First-principles data

When baddeleyite-type titania in #14 (at a temperature of 600 K) is calculated with r2SCAN, the median mean free path of heat-carrying phonons is 4.3 nm, the median group velocity vg of the heat carriers is 3.9 km s⁻¹ and the median τ of heat-carrying phonons is 1.0 ps.
We ran HSE06+SOC on electrons in HgZnSe2 in Pna21 and found that its thermoelectric power (TEP) at 300 K with doping of 1e+18 per cubic centimetre is -181 uV/K and its thermoelectric power (TEP) at 300 K with doping of 1e+19 per cubic centimetre is -60 uV/K.
When electron carriers in monoclinic CaYBiSe4 in #10 is calculated with r2SCAN+SOC, the max. power factor/τ (T = 300 K) is 8.8 ×10¹⁰ W/(m K² s), the max. power factor/τ (T = 600 K) is 19 ×10¹⁰ W/(m K² s) and the max. power factor/τ (T = 900 K) is 28 ×10¹⁰ W/(m K² s).
We ran r2SCAN on cubic YCr2Al20 in #227 and found that its phonon free energy at 50 K is 44 meV per atom, its phonon free energy at 100 K is 42 meV per atom, its phonon free energy at 200 K is 30 meV per atom, its phonon free energy at 298 K is 9 meV per atom, its phonon free energy at 600 K is -97 meV per atom and its phonon free energy at 1000 K is -297 meV per atom.
We ran r2SCAN+rVV10 on cubic Sn3As4 in #215 and found that its calculated Eg^dir is 0.95 eV and its calculated band gap in the presence of spin-orbit coupling is 0.81 eV.
When electron carriers in orthorhombic gallium sesquisulfide (Ga2S3) in #44 is calculated with HSE06+SOC, the thermoelectric power (TEP) at 900 K with doping of 1e+18 per cubic centimetre is -489 uV/K, the thermoelectric power (TEP) at 900 K with doping of 1e+19 per cubic centimetre is -297 uV/K and the thermoelectric power (TEP) at 900 K with doping of 1e+20 per cubic centimetre is -152 uV/K.
When monoclinic Zn2WO4 in #15 is calculated with r2SCAN+U, the atomic volume is 13.4 A^3/atom.
When rhombohedral ZrNb3O6 in #148 (at a temperature of 300 K) is calculated with r2SCAN, the median mean free path of heat-carrying phonons is 120 nm, the median group velocity vg of the heat carriers is 3.6 km s⁻¹ and the median τ of heat-carrying phonons is 28 ps.
We ran r2SCAN+U on rhombohedral CoBO3 in #167 (at a temperature of 600 K) and found that its ω at 50% κph accumulation (100 nm grains) is 187 1/cm and its ω at 90% κph accumulation (100 nm grains) is 354 1/cm.
When Cu6WSiS8 in P63mc (at 600 K) is calculated with r2SCAN, the median mean free path of heat-carrying phonons is 61 nm, the median group velocity vg of the heat carriers is 2.2 km s⁻¹ and the median τ of heat-carrying phonons is 25 ps.
When orthorhombic CaTi2O5 in #63 is calculated with HSE06, the clamped-ion dielectric permittivity ε(∞) is 3.21, the n is 1.79, the birefringence is 0.036, the below-bandgap Fresnel reflectance is 0.081 and the electronic polarisability is 12.0 Å³ per formula unit.
We ran r2SCAN+U on monoclinic ZrVSi2O7 in #5 (at a temperature of 300 K) and found that its median mean free path of heat-carrying phonons is 53 nm, its median group velocity vg of the heat carriers is 3.7 km s⁻¹ and its median τ of heat-carrying phonons is 11 ps.
We ran HSE06+SOC on holes in cubic potassium iodide (KI) in #225 and found that its max. power factor/τ (T = 300 K) is 8.7 ×10¹⁰ W/(m K² s), its max. power factor/τ (T = 600 K) is 22 ×10¹⁰ W/(m K² s) and its max. power factor/τ (T = 900 K) is 34 ×10¹⁰ W/(m K² s).
We ran r2SCAN+rVV10 on orthorhombic ordered TlTe0.5S1.5 in #62 (remark: without LO-TO splitting) and found that its top zone-centre optical mode is 346 1/cm. In the lab, it shows a highest zone-centre phonon of 342 cm⁻¹ (far-infrared spectroscopy).
We ran r2SCAN and HSE06 on AgCuZnF6 in P-31c and found that its static dielectric constant ε0 is 12.2.
We ran r2SCAN on monoclinic lithium copper pyrophosphate (Li2CuP2O7) in #15 and found that its atomic volume is 12.2 A^3/atom.